Simulation summary

We ran r2SCAN0 on thortveitite-type Mn2P2O7 and found that its Mn spin moment is 4.29 μ_B.
In the lab, MnB2 (P6/mmm) shows an ordered moment of 2.6 μB (powder, for Mn, neutron diffraction). When AlB2-type MnB2 is calculated with MS2, the Mn spin moment is 2.60 μ_B.